Calculated properties

## cubic yttrium(III) oxide
HSEsol results
calculated least direct gap: 5.68 eV
experiment: band gap 5.6 eV (approximate)

## Ba₄Ru₃O₁₀ (Cmce, no. 64)
PBE+D3 results
spin moment of Ru: 0.78 μB
experiment: ordered moment 1 μB (for Ru, roughly, the largest, on the Ru at the trimers' ends)

## CsCdInTe₃ (C2/c, no. 15)
r2SCAN, corrected for spin-orbit coupling results
calculated band gap: 1.45 eV
experiment: band gap 1.78 eV (direct)

## BaV₆O₁₁ (P6₃/mmc, no. 194)
revPBE results
energy of formation: -2.27 eV/atom

## blue bronze K₃Mo₁₀O₃₀
BLYP results
energy of formation: -2.16 eV/atom

## PrAs (Fm-3m)
BEEF-vdW results
energy of formation: -1.49 eV/atom
experiment: formation enthalpy -73.4 kcal/mol, or -1.59 eV/atom (NaCl structure)

## Ba4Ga4SnSe12 (P-421c)
B3LYP results
calculated band gap: 2.54 eV
experiment: band gap 2.16 eV (tetragonal)

## cadmium monoantimonide (Pbca, no. 61), cell and ions relaxed in r2SCAN+rVV10
evGW0 results
calculated band gap: 0.51 eV
experiment: band gap 0.5 eV

## AuBe5-type ZrNi₅
LAK results
lattice constant a: 6.779 Å
experiment: a = 6.71 Å (powder X-ray diffraction)

## trinickel diborate (Pnnm, no. 58)
HSE06+D3 results
remark: D3 may have made this false; of the electrons alone, at long wavelengths
refractive index: 1.90
birefringence: 0.0577

## K₂CuGa₃Se₆ (C2/c, no. 15)
revPBE+D3 results
energy of formation: -0.78 eV/atom

## Hg₃AsS₄Cl (P6₃mc, no. 186)
PBE+D3 results
lattice constant a: 7.518 Å
lattice constant c: 8.844 Å
experiment: a = 7.451, c = 9.003 Å (hexagonal)

## manganese bismuth telluride (R3̄m, no. 166)
AM05 results
remark: in its own antiferromagnetic order
net moment: 0.00 μB/atom

## Ce₇Ni₃ (P6₃mc, no. 186)
BLYP results
net moment: 0.43 μB/atom

## hcp yttrium
r2SCAN+rVV10 results
lattice constant a: 3.626 Å
lattice constant c: 5.850 Å
experiment: a = 3.646, c = 5.731 Å (hcp)

## monazite europium(III) phosphate
r2SCAN0 results
volume: 11.7 Å³/atom
experiment: volume 11.57 Å³/atom (diffraction)

## Ti2Ag (I4/mmm)
DFT-PBEsol results
volume: 16.6 Å³/atom

## Cs2CdGe3Se8 (P212121), on the r2SCAN+rVV10 structure
r2SCAN0 results
calculated least direct gap: 3.30 eV
experiment: band gap 2.49 eV (orthorhombic)

## D019 Mg₀.₇₅Cd₀.₂₅
BLYP results
longitudinal speed of sound: 3.94 km/s
transverse speed of sound: 2.05 km/s
Debye temperature: 240 K
experiment: Debye temperature 290 K

## orthorhombic calcium zirconium oxide (Pnma, no. 62)
vdW-DF3-opt2 results
bulk modulus: 158 GPa
experiment: bulk modulus 154 GPa

## dysprosium orthovanadate (I4₁/amd, no. 141)
vdW-DF-cx results
elastic constant C33: 319 GPa
elastic constant C44: 46.5 GPa
elastic constant C66: 16.6 GPa
experiment: C66 15 GPa (tetragonal I4_1/amd, 298 K, Brillouin scattering)

## stolzite (lead(II) tungstate)
BLYP results
electronic permittivity: 4.55
experiment: electronic permittivity 4.3 (single crystal, in the basal plane, 293 K, infrared reflectivity oscillator fit)

## Cr2GeC MAX phase (P63/mmc)
DFT-PBEsol results
isotropic shear modulus: 91.3 GPa
isotropic Young's modulus: 239 GPa
isotropic Poisson's ratio: 0.308
elastic constant C11: 311 GPa
elastic constant C12: 141 GPa
elastic constant C13: 151 GPa
experiment: shear modulus 80 GPa (ultrasound), Young's modulus 245 GPa, Poisson's ratio 0.29 (ultrasound)

## ε-tellurium(IV) iodide
HSE06, corrected for spin-orbit coupling results
energy of formation: -0.12 eV/atom
experiment: TeI4 (phase not stated): formation enthalpy -41.1 kJ/mol (average from literature data)

## L12 TaRh₃ (Pm3̄m, no. 221)
DFT-PBE results
volume: 14.7 Å³/atom
experiment: volume 14.38 Å³/atom (diffraction)

## YCl3 (C2/m)
optB86b-vdW results
energy of formation: -2.51 eV/atom
experiment: formation enthalpy -1000 kJ/mol (298 K, evaluated from experimental literature data)

## YAG (Y3Al5O12) (Ia-3d)
rVV10 results
longitudinal speed of sound: 8.39 km/s
transverse speed of sound: 4.86 km/s
Debye temperature: 718 K
experiment: longitudinal speed of sound 8.6 km/s (Voigt-Reuss-Hill average of measured elastic constants), transverse speed of sound 5.03 km/s (garnet, single crystal), Debye temperature 750 K (single crystal)

## tarapacaite (potassium chromate(VI))
PBE+D3 results
energy of formation: -2.08 eV/atom
experiment: formation enthalpy -2.0474 eV/atom (298 K)

## dipotassium dimolybdate (P1̄, no. 2)
PBE+D3 results
electronic permittivity: 3.27

## K6Yb3P5S20 (C2/c)
r2SCAN+rVV10 results
cohesive energy: 3.85 eV per atom

## CsSbSe₂ (P2₁/c, no. 14), cell and ions relaxed in r2SCAN+rVV10
QSGW results
calculated band gap: 2.75 eV

## KEuPSe₄ (P2₁/m, no. 11)
r2SCAN+D3 results
volume: 28.4 Å³/atom
experiment: volume 29.30 Å³/atom (173 K, diffraction)